Computed values

NaCl-type tin antimonide, +1.6% biaxial strain in the (001) plane; PBE+D3(BJ) (remark: without LO-TO splitting); highest-frequency Γ mode without LO–TO splitting 95 cm-1
TiCoGeSi3 (C2); SevenNet-l3i5 (machine-learned potential) (remark: without LO-TO splitting); highest-frequency Γ mode without LO–TO splitting 452 cm-1
Ni3Pt2Fe2 (I4/mmm, #139); MACE-MPA-0 (machine-learned potential) (remark: without LO-TO splitting); highest-frequency Γ mode without LO–TO splitting 251 cm-1
Al2SeS (R3m, #160); SevenNet-0+D3(BJ) (machine-learned potential) (remark: without LO-TO splitting); highest-frequency Γ mode without LO–TO splitting 486 cm-1
zinc-blende SiGe (F-43m, #216), +3.38% shear strain between [110] and [001]; Tersoff (force field) (remark: without LO-TO splitting); highest-frequency Γ mode without LO–TO splitting 454 cm-1; vs measured: Si0.5Ge0.5 (diamond-type random alloy, Fd-3m): highest zone-centre phonon = 490 cm⁻¹ (film, 300 K, Raman scattering)
wurtzite CdS (P63mc), -2.4% biaxial strain in the (0001) plane; WC (remark: without LO-TO splitting); highest-frequency Γ mode without LO–TO splitting 308 cm-1; vs measured: CdS (F-43m): highest zone-centre phonon = 246 cm⁻¹ (film, 4.1 nm, 100 K, in situ resonant Raman)
B1 indium mononitride; GGA-PBE (remark: without LO-TO splitting); highest-frequency Γ mode without LO–TO splitting 250 cm-1; vs measured: InN (F-43m): highest zone-centre phonon = 457 cm⁻¹ (film, Raman scattering)
hexagonal trirubidium antimonide (P6_3/mmc, #194); optB88-vdW (remark: without LO-TO splitting); highest-frequency Γ mode without LO–TO splitting 95 cm-1
GaLiK4F8 (C2/m, #12); PET-MAD-S 1.6 (machine-learned potential) (remark: without LO-TO splitting); highest-frequency Γ mode without LO–TO splitting 553 cm-1
In3Ga2AlSb6 (Cm); MACE-MPA-0+D3(BJ) (machine-learned potential) (remark: without LO-TO splitting); highest-frequency Γ mode without LO–TO splitting 302 cm-1
Ca3CS (Pm-3m, #221); rSCAN (remark: without LO-TO splitting); highest-frequency Γ mode without LO–TO splitting 402 cm-1
BiSbTe3, nanosheet; PET-OMAD-S (machine-learned potential) (remark: without LO-TO splitting); highest-frequency Γ mode without LO–TO splitting 171 cm-1
In2PAs (P-4m2, #115); GGA-PBE (remark: without LO-TO splitting); highest-frequency Γ mode without LO–TO splitting 279 cm-1
In2O3 (diindium trioxide) (P-3m1, #164); GGA-PBEsol (remark: doubtful; without LO-TO splitting); highest-frequency Γ mode without LO–TO splitting 518 cm-1; vs measured: In2O3 (cubic bixbyite, Ia-3): highest zone-centre phonon = 636.2 cm⁻¹ (single crystal, 10 K, Raman spectroscopy)
ZnGeN2 (zinc germanium dinitride) (R3m, #160), +2.25% shear strain between [11-20] and [1-100]; revPBE+D3(BJ) (remark: without LO-TO splitting); highest-frequency Γ mode without LO–TO splitting 753 cm-1; vs measured: unstrained ZnGeN2 (Pna21): highest zone-centre phonon = 785.9 cm⁻¹ (single crystal, polarized micro-Raman)
diamond cubic elemental silicon (Fd-3m, #227); revTPSS (remark: without LO-TO splitting); highest-frequency Γ mode without LO–TO splitting 509 cm-1; vs measured: highest zone-centre phonon = 520 cm⁻¹ (diamond cubic, single crystal, micro-Raman)
Pb3Si5C4 (P3m1, #156); PET-OMat-S (machine-learned potential) (remark: without LO-TO splitting); highest-frequency Γ mode without LO–TO splitting 848 cm-1
Ni2PtTeO6 (R3, #146); GGA-PBE (remark: without LO-TO splitting); highest-frequency Γ mode without LO–TO splitting 534 cm-1
Gd2O2Se (gadolinium oxyselenide) (P-3m1, #164); SevenNet-l3i5+D3(BJ) (machine-learned potential) (remark: without LO-TO splitting); highest-frequency Γ mode without LO–TO splitting 412 cm-1
MoTi2NbN4 (P2/m); PET-MAD-S 1.6 (machine-learned potential) (remark: without LO-TO splitting); highest-frequency Γ mode without LO–TO splitting 599 cm-1
Fe2Ni (Fm-3m, #225); RPBE (remark: without LO-TO splitting); highest-frequency Γ mode without LO–TO splitting 300 cm-1
CdPbSeTe (Amm2, #38); SevenNet-l3i5 (machine-learned potential) (remark: without LO-TO splitting); highest-frequency Γ mode without LO–TO splitting 137 cm-1
Ge3Si (R-3m), +1% biaxial strain in the (0001) plane; PET-MAD-S 1.6 (machine-learned potential) (remark: without LO-TO splitting); highest-frequency Γ mode without LO–TO splitting 462 cm-1
Y2HgP2Br2 (R3m); PET-OMat-S (machine-learned potential) (remark: without LO-TO splitting); highest-frequency Γ mode without LO–TO splitting 334 cm-1